Computed values

r2SCAN+rVV10 run on W3Ru5B2 (P4/mbm) finished: net magnetic moment = 0.00 μB/atom
LDA against the same mixture relaxed again run on V5B6 (Cmmm), compare: mixture finished: energy in LDA above the mixture of its competing phases = 5 meV per atom
r2SCAN+rVV10 run on Lu3Pd4(41-50) slab (R-3) finished: work function = 3.65 eV
DFT-HSE06 run on CdSb2O6 (P-31m) finished: theoretical band gap = 3.54 eV; vs experimental value: optical gap 3.48 eV (at an unstated temperature, from a diffuse-reflectance Tauc plot, on a powder)
DFT-r2SCAN run on Ba3CaPb2O8(011) slab (Pm) finished: surface energy = 0.65 J/m2
the study of doping limits (r2SCAN+rVV10, against HSE06's band edges) run on VO(AsO4) (P21/c) finished: n-type doping limit below the conduction-band bottom = -0.548 eV, p-type doping limit above the valence-band top = 1.68 eV
r2SCAN+rVV10, against HSE06's band edges run on NbSe2Cl2 (P-1), tin at the niobium position (Sn_Nb) finished: defect's donor level, below the conduction-band bottom = 1.36 eV, defect's acceptor level, above the valence-band top = 1.17 eV, defect's deepest level, from the nearer band edge = 0.71 eV
r2SCAN+U+rVV10 run on CuFeO3 (R-3) finished: elongation of the equilibrium shape = 1, flatness of the equilibrium shape = 1.19, share of the equilibrium shape on its main form of face = 17 %, mean surface energy of the equilibrium shape = 1.58 J/m², formation energy of a 5 nm particle = -1.057 eV per atom, sphericity of the equilibrium shape = 0.97
r2SCAN+rVV10 run on Bi3ScSe6 (P21/m) finished: bulk modulus = 40 GPa
r2SCAN+U run on ErNiO3 (P21/c) finished: shear modulus = 92 GPa, Young's modulus = 239 GPa
DFT-HSE06 run on PtB26N27 (P1) finished: theoretical band gap = 1.87 eV
DFT-r2SCAN run on Sc3Ni2(01-1) slab (P-1), no spin finished: surface energy = 1.39 J/m2
DFT-r2SCAN run on Ag16Cd7MnSi8O32 (P1) finished: volume = 13.3 Å³/atom
rev-vdW-DF2 run on TbCl2F (C2/c) finished: formation energy = -3.09 eV/atom
DFT-HSE06 run on Pb2O3 (P21/c) finished: theoretical band gap = 2.00 eV
DFT-r2SCAN run on Ca16ScAl23O52 (I-4) finished: volume = 14.9 Å³/atom
DD-r2SCANH with spin-orbit coupling run on KLaSiO4 (Pnma) finished: excess of the least direct gap over the band gap by DD-r2SCANH = 0.00 eV
optB86b-vdW run on CdI2-type PtO2 finished: formation energy = -0.58 eV/atom; vs experimental value: PtO2 (phase not stated): formation enthalpy -133.3 kJ/mol
HSEsol run on Bi6O8S (R-3) finished: net magnetic moment = 0.00 μB/atom
an optimally tuned hybrid (PBE-based) run on Ga2SiS (I-42d) finished: tuned share of exact exchange at short range = 23.7 %, spread of the Wannier function that it's tuned on = 2.48 Å²
r2SCANh run on Mg3Te2Se (Cc) finished: theoretical least direct gap = 3.45 eV, density = 3.64 g/cm³, energy above competing phases = 13 meV/atom
r2SCAN+rVV10 run on CuIn2Se4(123) slab (I-4) finished: surface energy = 0.52 J/m2
DFT-r2SCAN run on Ni2Pt3(121) slab (P-1) finished: work function = 5.26 eV
DFT-r2SCAN run on La4H (P-43m), no spin finished: density = 5.72 g/cm³, cohesive energy = 3.75 eV/atom, states at Fermi level = 1.514 per eV per atom
PBE0 run on Ca7PbZr8(BO3)16 (R-3) finished: electronic permittivity = 3.20
RPBE run on Nb3WSe8 (Cm), compare: mixture finished: volume in RPBE = 29.79 Å³ per atom, formation energy in RPBE = -0.734 eV per atom, largest moment on an atom in RPBE = 0.31 μB
HSE06+MBD-FI (on r2SCAN+D4's structures) run on Sb2Se2S (R-3m), scheme: MBD-FI, parts: layers finished: exfoliation energy in HSE06+MBD-FI = 13.4 meV/Å²
the study of adsorption in HSE06 (starting from r2SCAN's structures) run on AlB2-type NbB2(10-11) slab (P6/mmm) finished: adsorption energy of H by HSE06 = -0.28 eV
a hydrogen-like model (on r2SCAN's band mass) run on LiNbO3-type ZnSnO3 (R3c), interstitial Mg (remark: a hydrogen-like estimate) finished: defect's donor level, below the conduction-band bottom = 0.01 eV, defect's deepest level, from the nearer band edge = 0.05 eV
r2SCAN+rVV10 run on Co8Pt(211) slab (I4/mmm) finished: work function = 4.69 eV
DFT-r2SCAN run on Er3Ni6Si2 (Im-3m) finished: density = 9.34 g/cm³, energy above competing phases = -15 meV/atom, states at Fermi level = 0.25 per eV per atom
DFT-r2SCAN run on Sc4CoZn3 (P4/mmm) finished: bulk modulus = 86 GPa